Simulation summary

| Formula | Symmetry | Theory | Remark | Cell volume per atom [A^3/atom] | experiment |
|---|---|---|---|---|---|
| InAlN2 | Pmc2_1 | PET-OMat-S (machine-learned potential) | - | 13.1 | - |
| chalcopyrite ZnSiP2 | I-42d | GGA-PBE | - | 19.5 | - |
| NdRh2Si2 | I4/mmm | GGA-PBEsol | - | 16.6 | volume 16.74 Å³/atom (diffraction) |
| scheelite-type MoCaO4 | - | GGA-PBE | - | 13.5 | volume 12.98 Å³/atom (diffraction) |
| Al2NP | R3m | PBE+D3(BJ) | - | 15.0 | - |
| CdHg2Zn5S8 | Pm | LDA | - | 20.7 | - |
| Co2GeSi | P2_1 | GGA-PBE | - | 11.7 | - |
| NiAs-type ZrTe | - | GGA-PBE | - | 24.1 | volume 22.49 Å³/atom (diffraction) |
| MoHfN2 | P-6m2 | SevenNet-l3i5 (machine-learned potential) | - | 11.2 | - |
| TiZrN2 | R-3m | PET-OMat-S (machine-learned potential) | - | 10.9 | - |
| VTiHf2O8 | P-1 | PET-OMat-S (machine-learned potential) | - | 11.6 | - |
| SiGe2N4 | P2_1/m | PET-OMAD-S (machine-learned potential) | - | 11.7 | - |
| W2AgLaO8 | C2/m | GGA-PBEsol | - | 13.6 | - |
| 3R-MoSe2 | - | PBE+D3(BJ) | - | 19.6 | - |
| SnTiMgO5 | Cmc2_1 | LDA | - | 11.9 | - |
| Al2Ni2CoTi | P3m1 | EAM (force field) | - | 13.7 | - |
| Ti | Cmcm | GGA-PBE | - | 17.3 | Ti (P63/mmc): volume 17.66 Å³/atom (diffraction) |
| Sn2VNb5 | P-4m2 | AM05 | - | 17.8 | - |
| VTaN2 | Pmm2 | MACE-MPA-0 (machine-learned potential) | - | 9.9 | - |
| Au | Fm-3m | GGA-PBE | - | 18.2 | volume 16.96 Å³/atom (diffraction) |
| Hg2KRb3O4 | Amm2 | MACE-MPA-0 (machine-learned potential) | - | 25.0 | - |
| ZrTi3O8 | C222 | MACE-MPA-0 (machine-learned potential) | - | 12.6 | - |
| TiHfO4 | Pmc2_1 | GGA-PBE | - | 18.8 | - |
| InScN2 | R-3m | GGA-PBE | - | 12.3 | - |
| CdSiO3 | R32 | MACE-MPA-0 (machine-learned potential) | - | 10.5 | CdSiO3 (P21/c): volume 12.62 Å³/atom (293 K, diffraction) |
| HfSnSiGeO8 | Imm2 | GGA-PBE | - | 10.8 | - |
| Ga2CaP2 | P6_3/mmc | GGA-PBE | - | 21.4 | - |
| Ni2CoMn | Pmmm | LDA | not the ground state | 10.1 | - |
| AlCuF4 | Cmmm | GGA-PBE | - | 13.4 | - |
| TiZnCu2Se4 | C2 | GGA-PBE | - | 22.9 | - |
| zinc-blende AlAs | F-43m | GGA-PBE | - | 23.5 | volume 22.67 Å³/atom (diffraction) |
| Hf3SnO8 | Immm | SevenNet-0 (machine-learned potential) | - | 12.7 | - |